At the SevenNet-l3i5 (machine-learned potential) level, Ta5W (space group P-3m1) (at 4 GPa) shows a frequency of the lowest Γ-point optical mode (negative values denote imaginary frequencies) of 83.62 cm^-1.
At the PBEsol level, scandium disilicide (ScSi2) (space group P6/mmm) (lattice fixed to that of YSi2) (remark: without LO-TO splitting) shows a highest-frequency Γ mode without LO–TO splitting of 410 cm^-1.
At the LDA level, platinum monosilicide (PtSi) (space group Pm-3m) shows a N(E) within ~0.2 eV of E_F of 0.322 states/eV per atom and a mean Fermi speed of 10.34 10⁵ m/s.
According to PET-MAD-S 1.6+D3(BJ) (machine-learned potential), hexagonal mercury monoxide has a volume per atom of 16.1 Å3/atom. In experiments on HgO (Imm2), the volume is 16.13 Å³/atom (diffraction).
According to HSE12s, CoCu7 (space group Fmmm) has a calculated electronic band gap of 0.00 eV.
At the PBEsol level, CuInSiS4 (space group I-4) (+1% biaxial strain in the (001) plane) shows an energy relative to the unstrained structure of 0.564 meV/atom and an average in-plane stress (tensile positive) of 0.426 GPa.
According to vdW-DF-C09, FeNi2HgN (space group P4/mmm) has a calculated electronic band gap of 0.00 eV.
According to PET-MAD-S 1.6 (machine-learned potential), L12 Cu3Ag (space group Pm-3m) has an isotropic shear modulus μ (Hill approximation) of 45.08 GPa, a modulus of elasticity (Hill average) of 120.4 GPa, an elastic stiffness coefficient c11 of 154.9 GPa, an elastic stiffness coefficient c12 of 105.3 GPa, an elastic stiffness coefficient c44 of 67.20 GPa and a Hill-averaged Poisson ratio of 0.335.
According to PBEsol, Ta2Nb2CN (space group P3m1) (+2% biaxial strain in the (11-20) plane, other dimensions held) has a N(E) within ~0.2 eV of E_F of 0.393 states/eV per atom, an energy relative to the unstrained structure of 19.72 meV/atom and an average in-plane stress (tensile positive) of 11.16 GPa.
At the r2SCAN level, TlAsSe2 (space group R3m) (lattice fixed to that of TlAsTe2) shows a frequency of the lowest Γ-point optical mode (negative values denote imaginary frequencies) of -86.58 cm^-1.
According to PBEsol, TiAlSe (space group P4/nmm) (remark: without LO-TO splitting) has a highest-frequency Γ mode without LO–TO splitting of 435 cm^-1.
According to PBEsol, HfTiAuCu (space group P4mm) has an elastic Debye temperature θ_D of 308.4 K.